According to DFT (PBEsol), Sr2RuCuO6 (100) (No. 87) (7.9-Å-thick slab) has a mean distance to the nearest neighbour of 1.957 Å, a distance between the film's outermost nuclei of 8.193 Å and a shortest distance between two atoms of 1.707 Å.
At the HSE06 hybrid DFT level, F_{O} in CsZn2BO3Cl2 (No. 155) (1 of 12 replaced) shows a substitution energy of 2.51 eV.
According to r2SCAN meta-GGA, In substituting for Pb (site 1 of 2) in Pb3O4 (Pbam) (1 in 12) (remark: doubtful) has a lattice constant a of 6.803 Å and a lattice constant b of 9.932 Å.
According to optPBE-vdW, Cl_{S} in ordered CuGa0.5Al0.5SSe (No. 5) (25% Cl doping) has a net spin moment of the cell of 0.919 μB and a largest spin moment on one atom of 0.247 μB.
According to DFT (PBEsol), O_{i}^0 in ordered In0.5GaAl0.5O3 (No. 148) (40-atom supercell, elemental reference states) (remark: doubtful: the cells may differ in a second way, such as a distortion that only some of them made, so their differences needn't come from the stated change) has a defect formation energy of 1.74 eV.
According to WC, Rh3Cu7 (110) (No. 12) (3.5-Å-thick slab) (remark: doubtful: it includes the strain energy of another functional's geometry) has a surface energy of 2.45 J/m².
According to DFT (PBEsol), CoNiInSb (100) (No. 4) (4.9-Å-thick slab) has a work function of 4.46 eV.
According to DFT (PBEsol), Y3NiSn5 (10-10) (No. 189) (13.3-Å-thick slab) has a surface energy of 0.65 J/m².
According to r2SCAN+SOC, WSb2S (110) (No. 12) (6.3-Å-thick slab) has an electron affinity of 4.54 eV.
At the HSE06 hybrid DFT level, ordered Mn2Ga0.5Al2.5 (100) (No. 12) (11.8-Å-thick slab) (remark: doubtful: it includes the strain energy of another functional's geometry) shows a surface energy of 1.40 J/m².
At the r2SCAN+D3(BJ)-ATM level, LaZrSbO6 (11-20) (No. 149) (10.8-Å-thick slab) shows an ionization potential of 7.00 eV.
Measurements on undoped Mg3N2 (Ia-3) find a band gap of 2.8 eV. According to DD-r2SCANH, Fe_{Mg} in cubic Mg3N2 (1 of 24 replaced) has a theoretical widest gap near the Fermi level of 2.353 eV, a theoretical gap between filled and empty levels of 2.353 eV, a net spin moment of the cell of 4 μB and a largest spin moment on one atom of 3.518 μB.
Experiment gives bulk Mg2Si (Fm-3m) a smallest direct gap of 2.17 eV (roughly, at 77 K, by reflectivity). At the HSE12s level, Mg2Si (311) (No. 225) (22.9-Å-thick slab) shows a theoretical smallest direct gap of 0.368 eV.
According to r2SCAN meta-GGA, I_{Te} in KBiSTe (No. 160) (1 of 7 replaced) has a theoretical widest gap near the Fermi level of 1.651 eV and a theoretical gap between filled and empty levels of 0.000 eV.
At the r2SCAN+D3(BJ) level, S substituting for Se (site 1 of 4) in HfSn3Se8 (P-1) (1 in 16) (remark: doubtful: it includes the strain energy of another functional's geometry) shows a substitution energy of -0.39 eV.
According to HSE06 hybrid DFT, the (010) surface of Sc2S2Te (Immm) (10.1 Å film) has a surface energy of 0.35 J/m².
According to GAM, BaPdNiO4 (No. 74) (remark: doubtful: it relaxed to a cell whose proportions differ from the given one's by over 8%) has a largest spin moment on one atom of 1.456 μB.
According to PBEsol+DMFT, V_{Mo}^0 in W2MoSe2Te4 (No. 156) (supercell of 36 atoms) has a largest lasting moment of a d shell in the paramagnet of 0.153 μB and a largest instantaneous moment of a d shell of 1.799 μB.
According to DFT (PBEsol), As substituting for S (site 4 of 4) in RbSbS2 (P-1) (1 in 16) has a theoretical gap between filled and empty levels of 0.218 eV.
At the mTASK level, CsInBr2 (001) (No. 15) (13.3-Å-thick slab) shows an ionization potential of 4.66 eV.
At the MACE-MPA-0 (machine-learned potential) level, V10Ge7 (No. 162) shows an energy of formation of -0.30 eV per atom.
At the DFT (PBEsol) level, a thin (11-20)-oriented layer of Au2InSn (slab thickness of about 8 Å, indexed in the ordered cell, In atoms nearest the surface replaced with Bi) shows a mean distance to the nearest neighbour of 2.757 Å, a height between the outermost atoms of 5.713 Å and a distance from a replaced site to the nearest atom of the rest of the film of 2.831 Å.
According to DFT (PBEsol), Ba2Pt6GaAs (No. 166) has a density of states within about 0.2 eV of the Fermi level of 0.437 states/eV per atom, a shear modulus (Hill average) of 28.90 GPa, a Young's modulus (Hill average) of 80.10 GPa, an elastic constant C11 of 184.7 GPa, an elastic constant C12 of 90.88 GPa and an elastic constant C13 of 88.40 GPa.
According to DFT (PBEsol), La_{U} (18-fold site) in U2Ni12P7 (No. 174) (1 of 4 replaced) has a lattice constant a of 8.968 Å, a lattice constant c of 3.668 Å, a mean distance from the doped site to its 18 nearest neighbours of 3.017 Å and a change in volume per atom of 1.188 %.